* IrRh2Al3 (No. 65): DFT (r2SCAN) cell volume per atom 13.3 Å3/atom
* Ba2ScSbO6 (No. 225): r2SCANh+SOC computed band gap 5.12 eV [observed: band gap 4.2 eV (powder, diffuse reflectance)]
* NaScOsH6 (No. 216), at 8 GPa: DFT (PBEsol) a-axis length 6.525 angstrom, ρ 6.318 g/cc, average distance from each atom to its closest neighbor 1.834 angstrom, average nearest-neighbor distance at the 12-coordinate Sc site 2.308 angstrom
* CdZn4Se5 (I-4m2), on the lattice of MgZn4Se5: DFT (r2SCAN) (remark: without LO-TO splitting) highest optical phonon frequency at Γ 240 cm⁻¹
* In7N3As3Sb (No. 44), -1.6% [001] uniaxial strain: rMS-RPBEl computed band gap 0.00 eV
* half-Heusler NbIrGe: DFT (PBEsol) heat of formation -0.61 eV/atom
* Fe2Co (I4/mmm): AM05 computed band gap 0.00 eV
* Sr3BN3 (No. 123): hybrid DFT (HSE06) (remark: doubtful) reciprocal of the direction-averaged inverse hole effective mass 0.580 m0
* GeP2 (Pa-3): DFT (r2SCAN) (remark: without LO-TO splitting) highest optical phonon frequency at Γ 490 cm⁻¹
* CaMg3H4As4 (P2): PBEsol+D3(BJ) cell volume per atom 17.0 Å3/atom
* Ba2SrO3 (No. 164): DFT (r2SCAN) CBM effective mass 0.52 m0
* Ag2HgSnS2Te2 (No. 5): MACE-MPA-0 (machine-learned potential) θD^el 142.5 K